DFT results

Bi4O7 (#2), +1% biaxial strain in the (001) plane / GGA-PBEsol (remark: without LO-TO splitting) / ω_max(Γ): 620 cm⁻¹
ZnAgTi4 (#123) / MACE-MPA-0 (machine-learned potential) (remark: doubtful: it relaxed to a cell whose proportions differ from the given one's by over 8%; without LO-TO splitting) / ω_max(Γ): 265 cm⁻¹
CrB-type molybdenum monoboride, +2.4% biaxial strain in the (100) plane / GGA-PBEsol (remark: without LO-TO splitting) / ω_max(Γ): 647 cm⁻¹
ScAuS2 (#166) / MACE-MPA-0 (machine-learned potential) (remark: without LO-TO splitting) / ω_max(Γ): 401 cm⁻¹
Ga2ZnSiN4 (#121) / GGA-PBEsol (remark: without LO-TO splitting) / ω_max(Γ): 800 cm⁻¹
Au4CdSc (#216) / MACE-MPA-0 (machine-learned potential) (remark: without LO-TO splitting) / ω_max(Γ): 213 cm⁻¹
1T-platinum ditelluride / LDA (remark: without LO-TO splitting) / ω_max(Γ): 172 cm⁻¹
BiInO2 (#194) / LDA (remark: without LO-TO splitting) / ω_max(Γ): 525 cm⁻¹
beta-Si3N4 (P63/m), +1.12% shear strain between [0001] and [11-20] / HSE (remark: without LO-TO splitting) / ω_max(Γ): 1078 cm⁻¹; vs experiment: unstrained Si3N4 (P63/m): highest zone-centre phonon 1047 cm⁻¹ (Raman)
chalcopyrite AgInS2 (I-42d), +2% uniaxial strain along [100], other dimensions held / HISS (remark: without LO-TO splitting) / ω_max(Γ): 342 cm⁻¹
SnSr2I6 (#12), +1.5% biaxial strain in the (001) plane / LDA (remark: without LO-TO splitting) / ω_max(Γ): 150 cm⁻¹
Cs2ZnI3Cl (Immm) / r²SCAN+D4 (remark: without LO-TO splitting) / ω_max(Γ): 124 cm⁻¹
Pb2MgSSe2 (#36), on the lattice of MgHg2SSe2 / r²SCAN (remark: without LO-TO splitting) / ω_max(Γ): 439 cm⁻¹
In2AlGaAs2Sb2 (Pm), -1.5% biaxial strain in the (001) plane / GGA-PBEsol (remark: without LO-TO splitting) / ω_max(Γ): 330 cm⁻¹
AgRaSF (#129) / GGA-PBEsol (remark: without LO-TO splitting) / ω_max(Γ): 278 cm⁻¹
CuIrMg2N2 (#47) / HSE (remark: without LO-TO splitting) / ω_max(Γ): 1076 cm⁻¹
Al3GaPAs3 (#8), on the lattice of GaAl3PSb3 / GGA-PBEsol (remark: without LO-TO splitting) / ω_max(Γ): 326 cm⁻¹
AuLa3S6 (#2), -2.4% biaxial strain in the (001) plane / HSE (remark: without LO-TO splitting) / ω_max(Γ): 363 cm⁻¹
rutile stannic oxide (#136), -3.6% biaxial strain in the (100) plane / r²SCAN (remark: without LO-TO splitting) / ω_max(Γ): 783 cm⁻¹; vs experiment: unstrained SnO2 (rutile, P42/mnm): highest zone-centre phonon 776 cm⁻¹ (B2g Raman)
K2CsCl3 (#164) / PET-MAD-S 1.6+D3(BJ) (machine-learned potential) (remark: without LO-TO splitting) / ω_max(Γ): 182 cm⁻¹
GaIn3PAs3 (#156) / r²SCAN (remark: without LO-TO splitting) / ω_max(Γ): 321 cm⁻¹
InAsO2 (#166), on the lattice of InScO2 / r²SCAN (remark: without LO-TO splitting) / ω_max(Γ): 555 cm⁻¹
BiNaSTe (#160) / HSE (remark: without LO-TO splitting) / ω_max(Γ): 204 cm⁻¹
Ir2Ti2Ca (#139), at 2.5 GPa / r²SCAN (remark: without LO-TO splitting) / ω_max(Γ): 308 cm⁻¹